First-principles data

- orthorhombic TaTiSi2 (Immm), neutral Ta_Ti, under +1% of biaxial strain in the (010) plane (on the ordered crystal's own axes), 32-atom cell: PBE density of states within about 0.4 eV of the Fermi level 0.514 states/eV per atom
- tetragonal ordered FeS0.5Se0.5 (P4mm): PBE+D3(BJ) (remark: doubtful) density of states within about 0.2 eV of the Fermi level 0.624 states/eV per atom, mean Fermi velocity 2.757 10⁵ m/s, shear modulus (Hill average) 29.92 GPa, Young's modulus (Hill average) 75.02 GPa, elastic constant C11 135.6 GPa, elastic constant C12 79.49 GPa
- (11-20)-oriented trigonal ZnCdMgO3 surface (P3m1), 10.1 Å film: PBE surface energy 0.77 J/m2
- CdCl2-type NiI2 (R-3m), sheet, 3 layers: rev-vdW-DF2 (remark: not the ground state) net moment 0.66 μB/atom
- monoclinic Sn4Cu3Au (P2/m), neutral V_Au, 32-atom cell: PBE density of states within about 0.4 eV of the Fermi level 0.377 states/eV per atom
- orthorhombic ordered YTa0.5Nb0.5O4 (Immm): MACE-MPA-0 (machine-learned potential) (remark: doubtful: the cell and its end members may not have kept one structure) energy of mixing from YTaO4 and YNbO4 in the Cmmm structure -1.225 meV/atom
- rhombohedral ordered Hf0.5Zr0.5C (R-3m), Y_Zr, under +1% of biaxial strain in the (0001) plane ({111} on the underlying cubic axes), 1 in 8: PBE substitution energy 1.74 eV
- γ-InSe (R3m), sheet, 1 layer: LDA ionization energy 6.11 eV
- orthorhombic ordered In0.75Ga0.25As0.5Sb0.5 (Pmm2): PET-MAD-S 1.6 (machine-learned potential) elastic Debye temperature 224.1 K
- (010)-oriented monoclinic Al2GeSiO7 surface (Cm), 3.9 Å film: PBE0@PBE calculated band gap 3.76 eV
- hexagonal niobium carbide (P6_3/mmc): PBE density of states within about 0.4 eV of the Fermi level 0.487 states/eV per atom
- orthorhombic Bi2Li (Cmcm): PBEsol energy of formation -0.20 eV/atom
- hexagonal CrMoC2 (P6_3/mmc): LDA density of states within about 0.4 eV of the Fermi level 0.377 states/eV per atom
- monoclinic InBi2SbTe6 (Pm): PBE+D3(BJ) energy of formation -0.20 eV/atom
- (10-10)-oriented trigonal CdZn2Mg3Te6 surface (P31m), 6.7 Å film: r2SCAN mean distance to the nearest neighbour 2.658 Å, distance between the film's outermost nuclei 4.969 Å, shortest distance between two atoms 2.568 Å
- (100)-oriented orthorhombic Nb2CTe surface (Imm2), 4.8 Å film: PBEsol work function 4.04 eV
- trigonal Bi2Cs3AsF18 (P-3): PBEsol+D3(BJ) calculated band gap 2.70 eV
- orthorhombic FeNi (Pmma): PET-OMat-S (machine-learned potential) energy of formation -0.03 eV/atom
- FeMgClBr3, two-dimensional structure: HSE06 ionization energy 7.29 eV
- orthorhombic Pt2Mo (Immm): PBEsol lattice constant a 2.745 Å, lattice constant b 3.932 Å, lattice constant c 8.262 Å, density 18.11 g/cm³, mean distance to the nearest neighbour 2.715 Å, shortest distance between two atoms 2.700 Å; vs experimental value: a = 2.748, b = 3.915, c = 8.238 Å (diffraction, on the paper's own axes)
- (11-20)-oriented hexagonal Ba2Ag2PBi surface (P-6m2), 4.7 Å film: r²SCAN+D3(BJ) ionization energy 3.44 eV
- rocksalt barium selenide (Fm-3m): PBE calculated band gap 1.97 eV; vs experimental value: band gap 3.42 eV (NaCl type, single crystal, 2 K, indirect, X conduction band to Gamma valence band)
- rhombohedral Bi2ZrCa (R-3m): PET-OMAD-S (machine-learned potential) bulk modulus 54 GPa
- trigonal MoNbSSe3 (P3m1), As_S, 1 in 4: PBE density of states within about 0.4 eV of the Fermi level 0.375 states/eV per atom